First-principles data

crystal  symmetry  case  theory  remark  result  measured
face-centered cubic cobalt  -  -  optB88-vdW  -  elastic constant C12 177.5 GPa; elastic constant C44 142.7 GPa; largest single-site spin moment (m_max) 1.637 Bohr magnetons  C12 = 160 GPa (298 K), C44 = 92 GPa (298 K); Co (cubic close-packed (fcc), nanocrystalline, Fm-3m): ordered moment = 1.8 μB (film, 21.6 nm, for Co, 300 K, SQUID magnetometry)
face-centered cubic nickel  -  -  LDA  -  elastic constant C12 213.3 GPa; elastic constant C44 156.7 GPa; largest single-site spin moment (m_max) 0.618 Bohr magnetons; polycrystalline Poisson's ratio ν (Hill average) 0.310; polycrystalline longitudinal elastic wave velocity vl 6.508 km s⁻¹; transverse acoustic velocity vT in polycrystalline form 3.415 km s⁻¹  C12 = 150 GPa (10 MHz pulse-echo), C44 = 118 GPa (fcc, single crystal, 298 K), ordered moment = 0.62 μB (for Ni, neutron scattering), Poisson's ratio = 0.3 (annealed), longitudinal speed of sound = 5600 m/s, or 5.6 km/s (298 K), transverse speed of sound = 3 km/s (polycrystal, 295 K)
LiCNi3  Pm-3m  -  PBE  -  elastic constant C12 88.65 GPa; elastic constant C44 29.54 GPa; polycrystalline Poisson's ratio ν (Hill average) 0.356; polycrystalline longitudinal elastic wave velocity vl 6.183 km s⁻¹; transverse acoustic velocity vT in polycrystalline form 2.927 km s⁻¹; Debye temperature from elastic constants 446.6 K  -
bcc Fe  Im-3m  -  PBEsol  -  elastic constant C12 173.9 GPa; elastic constant C44 127.3 GPa; largest single-site spin moment (m_max) 2.072 Bohr magnetons; polycrystalline Poisson's ratio ν (Hill average) 0.300; polycrystalline longitudinal elastic wave velocity vl 6.516 km s⁻¹; transverse acoustic velocity vT in polycrystalline form 3.484 km s⁻¹  C12 = 134.7 GPa (α, single crystal), C44 = 116 GPa (α (ferrite), single crystal), ordered moment = 2.2 μB (bcc, for Fe, 0 K, neutron diffraction), Poisson's ratio = 0.29 (Armco iron), longitudinal speed of sound = 5900 m/s, or 5.9 km/s (typical value), transverse speed of sound = 3224 m/s (293 K, soft iron)
Ti2VPt  Fm-3m  -  r²SCAN  -  elastic constant C12 113.8 GPa; elastic constant C44 69.89 GPa; largest single-site spin moment (m_max) 1.553 Bohr magnetons; polycrystalline Poisson's ratio ν (Hill average) 0.309; polycrystalline longitudinal elastic wave velocity vl 5.259 km s⁻¹; transverse acoustic velocity vT in polycrystalline form 2.766 km s⁻¹  -
MnIrAl2  P4/mmm  -  PBEsol  -  elastic constant C12 82.92 GPa; elastic constant C13 150.9 GPa; elastic constant C33 312.1 GPa; elastic constant C44 138.5 GPa; largest single-site spin moment (m_max) 1.619 Bohr magnetons; polycrystalline Poisson's ratio ν (Hill average) 0.269  -
ScNi3  Pm-3m  lattice parameters set to ScPd3 values  PBEsol  -  elastic constant C12 28.34 GPa; elastic constant C44 44.75 GPa; largest single-site spin moment (m_max) 0.221 Bohr magnetons; polycrystalline Poisson's ratio ν (Hill average) 0.188; polycrystalline longitudinal elastic wave velocity vl 4.063 km s⁻¹; transverse acoustic velocity vT in polycrystalline form 2.519 km s⁻¹  -
PdNi  P-6m2  -  PBEsol  -  elastic constant C12 161.6 GPa; elastic constant C13 152.2 GPa; elastic constant C33 323.4 GPa; elastic constant C44 53.20 GPa; largest single-site spin moment (m_max) 0.807 Bohr magnetons; unscreened plasma energy averaged over polarisation directions 6.027 eV  -
TaCoW2  F-43m  -  PBEsol  not the ground state  elastic constant C12 212.4 GPa; elastic constant C44 115.0 GPa; largest single-site spin moment (m_max) 1.215 Bohr magnetons; polycrystalline Poisson's ratio ν (Hill average) 0.336; polycrystalline longitudinal elastic wave velocity vl 4.811 km s⁻¹; transverse acoustic velocity vT in polycrystalline form 2.391 km s⁻¹  -
tau-AlMn  -  -  PBE  -  elastic constant C12 42.63 GPa; elastic constant C13 102.0 GPa; elastic constant C33 145.9 GPa; elastic constant C44 122.0 GPa; largest single-site spin moment (m_max) 2.369 Bohr magnetons; polycrystalline Poisson's ratio ν (Hill average) 0.238  AlMn (τ, P4/mmm): ordered moment = 1.94 μB (for Mn)
B2 CoFe  -  -  PBE  -  elastic constant C12 154.4 GPa; elastic constant C44 130.0 GPa; largest single-site spin moment (m_max) 2.771 Bohr magnetons; polycrystalline Poisson's ratio ν (Hill average) 0.292; polycrystalline longitudinal elastic wave velocity vl 6.149 km s⁻¹; transverse acoustic velocity vT in polycrystalline form 3.331 km s⁻¹  ordered moment = 3 μB (CuZn type, for Fe, ordered state)
Ni3Zn  Pm-3m  -  LDA  -  elastic constant C12 199.5 GPa; elastic constant C44 125.5 GPa; largest single-site spin moment (m_max) 0.411 Bohr magnetons; polycrystalline Poisson's ratio ν (Hill average) 0.346; polycrystalline longitudinal elastic wave velocity vl 5.873 km s⁻¹; transverse acoustic velocity vT in polycrystalline form 2.852 km s⁻¹  -
full-Heusler MnCo2Ge  -  -  LDA  -  elastic constant C12 204.1 GPa; elastic constant C44 146.5 GPa; largest single-site spin moment (m_max) 2.880 Bohr magnetons; polycrystalline Poisson's ratio ν (Hill average) 0.314; polycrystalline longitudinal elastic wave velocity vl 6.460 km s⁻¹; transverse acoustic velocity vT in polycrystalline form 3.364 km s⁻¹  ordered moment = 3.6 μB (L21, for Mn)
VNiSi  F-43m  -  PBEsol  -  elastic constant C12 141.4 GPa; elastic constant C44 92.72 GPa; largest single-site spin moment (m_max) 0.741 Bohr magnetons; polycrystalline Poisson's ratio ν (Hill average) 0.310; polycrystalline longitudinal elastic wave velocity vl 7.112 km s⁻¹; transverse acoustic velocity vT in polycrystalline form 3.728 km s⁻¹  -
Ti3Al  Fm-3m  -  LDA  -  elastic constant C12 122.0 GPa; elastic constant C44 52.23 GPa; largest single-site spin moment (m_max) 0.438 Bohr magnetons; polycrystalline Poisson's ratio ν (Hill average) 0.424  Ti3Al (P63/mmc): Poisson's ratio = 0.31 (polycrystal, 298 K)
isoferroplatinum (Pt3Fe)  -  -  PBE  not the ground state  elastic constant C12 186.6 GPa; elastic constant C44 99.47 GPa; largest single-site spin moment (m_max) 3.259 Bohr magnetons  ordered moment = 3.3 μB (Cu3Au type, for Fe, atomically ordered, neutron diffraction)
L12-ordered PtFe3  -  -  PBE  -  elastic constant C12 168.5 GPa; elastic constant C44 63.20 GPa; largest single-site spin moment (m_max) 2.720 Bohr magnetons; polycrystalline Poisson's ratio ν (Hill average) 0.420  ordered moment = 2.7 μB (ordered fcc, for Fe)